- Al3 B1 N4 in P4̄3m, at 6 GPa: PET-OMAD-S (machine-learned potential) V/N 9.0 Å3/atom
- S1 Se2 Zr3 in R32: DFT-PBEsol V/N 18.7 Å3/atom
- Ni1 Si3 Sr2 in Pmm2: DFT (LDA) V/N 21.1 Å3/atom
- SnO2 in Ibam: DFT (LDA) V/N 16.7 Å3/atom [experiment: SnO2 (P42/mnm): volume = 11.91 Å³/atom (diffraction)]
- Co1 Zn2 Zr3 in P4/mmm: DFT-HSE06 (remark: not the ground state; doubtful) V/N 17.5 Å3/atom
- Au3 Br6 Cs1 Rb2 in C2/m: DFT-PBEsol V/N 50.5 Å3/atom
- C16 FeZr₂: PET-OMat-S (machine-learned potential) V/N 18.7 Å3/atom [experiment: volume = 19.01 Å³/atom (diffraction)]
- Pt2 S3 Se3 Zr1 in P3m1: HSE06+D3(BJ) V/N 19.8 Å3/atom
- Au2 Pt1 in Immm: HISS V/N 16.6 Å3/atom
- Al1 Cl1 I2 in P1: r2SCAN+D3(BJ) V/N 32.2 Å3/atom
- Ge2As2Te5 in P-3m1: DFT (LDA) V/N 26.4 Å3/atom
- In1 Nb1 Ni2 in Fm3̄m: r2SCAN+rVV10 V/N 14.3 Å3/atom
- Ti3Pt4 in I4/mmm, +1.6% uniaxial strain along [100]: DFT-r2SCAN V/N 16.0 Å3/atom
- Se4 Te2 Zr3 in P3̄m1: HSE06+D3(BJ) V/N 25.2 Å3/atom
- GaAlNP in P3m1: DFT (LDA) V/N 15.2 Å3/atom
- Mo1 Si1 in Pm3̄m: DFT (LDA) V/N 13.6 Å3/atom
- Br4 K2 Rb1 Tl1 in P2/m: SevenNet-l3i5 (machine-learned potential) V/N 39.2 Å3/atom
- Ag1 Al1 Cu1 In3 in I2₁2₁2₁: PET-OMat-S (machine-learned potential) V/N 21.8 Å3/atom
- Pt1 Ru1 Zn1 Zr1 in F4̄3m: HSEsol V/N 15.3 Å3/atom
- Ca1 Cd2 S5 Zn2 in R3m: DFT-PBEsol V/N 23.3 Å3/atom
- molybdenum mononitride in P6₃/mmc, -1.2% biaxial strain in the (11-20) plane: DFT-r2SCAN V/N 9.8 Å3/atom [experiment: unstrained MoN (P63mc): volume = 10.01 Å³/atom (diffraction)]
- Co2 Fe1 Ir6 Zr3 in C2/m: DFT-r2SCAN (remark: not the ground state; doubtful: it relaxed to a cell whose proportions differ from the given one's by over 8%) V/N 15.3 Å3/atom
- Al1 Mg1 in P4/mmm: DFT-PBEsol V/N 18.9 Å3/atom
- Al4 Bi1 P1 Sb2 in P4̄m2: DFT (LDA) V/N 26.9 Å3/atom